First-principles data

According to PBEsol, Pd2ZrAg (#123) has a volume of 16.7 Å³ per atom.
At the r2SCAN level, Al2In3NAs4 (#160) shows a volume of 23.4 Å³ per atom.
According to r2SCAN, AgAlS2 (R3m) has a volume of 18.4 Å³ per atom. When AgAlS2 (P3m1) is measured, the volume is 18.14 Å³/atom (diffraction).
At the PBEsol level, AlTlCaS4 (#63) shows a volume of 24.1 Å³ per atom.
According to HSE06, Ga4AlPAs4 (R3m) has a volume of 22.4 Å³ per atom.
According to rVV10, W4TeSe7 (#8) has a volume of 22.1 Å³ per atom.
According to r2SCAN+SOC, In2Zn2CaBa (#164) has a volume of 27.3 Å³ per atom.
According to PET-MAD-S 1.6 (machine-learned potential), Cu2MgBaP2 (#164) (-1% biaxial strain in the (11-20) plane) has a volume of 18.3 Å³ per atom.
According to r2SCAN, ZnAu3 (#123) has a volume of 16.6 Å³ per atom. In the lab, ZnAu3 (Cmce) shows a volume of 16.26 Å³/atom (diffraction).
According to TM, zinc-blende GaBi (F-43m) has a volume of 31.5 Å³ per atom.
According to r2SCAN, Ga4Ta4Sc3Hf (#107) has a volume of 19.2 Å³ per atom.
At the r2SCAN level, Rh10ScZr (#12) (-2.25% uniaxial strain along [100]) shows a volume of 14.5 Å³ per atom.
At the r2SCAN level, GaVTa (#74) (-0.5% biaxial strain in the (100) plane) shows a volume of 15.0 Å³ per atom.
At the PBEsol level, GaIn3TeSe3 (#6) (remark: doubtful: it relaxed to a cell whose proportions differ from the given one's by over 8%) shows a volume of 25.9 Å³ per atom.
At the PET-OMat-S (machine-learned potential) level, HfRh2Al (Fm-3m) shows a volume of 15.7 Å³ per atom.
At the rSCAN level, CaNi2Al (R-3m) shows a volume of 18.0 Å³ per atom.
According to PBEsol, W3MoV4 (#69) has a volume of 14.3 Å³ per atom.
At the M06-SX level, rock-salt ScS (Fm-3m) (-2.25% uniaxial strain along [001]) shows a volume of 17.3 Å³ per atom. Experiment gives unstrained ScS (Fm-3m) a volume of 17.23 Å³/atom (diffraction).
According to HSE06, kesterite copper zinc germanium sulfide (#82) (+3% biaxial strain in the (110) plane) has a volume of 19.7 Å³ per atom.
According to PBE0, ZnHg2PbTe2S2 (#25) has a volume of 31.2 Å³ per atom.
At the PBEsol level, B82-Zr2Al (P63/mmc) shows a volume of 20.0 Å³ per atom.
According to r2SCAN+D3(BJ)-ATM, AlZrB4 (#47) (1 + 1 superlattice) has a volume of 9.3 Å³ per atom.
At the MACE-MPA-0 (machine-learned potential) level, Zr2InScB4 (#65) shows a volume of 14.7 Å³ per atom.
At the revPBE0 level, Ga4BAs5 (#119) (-2% uniaxial strain along [100]) shows a volume of 20.9 Å³ per atom.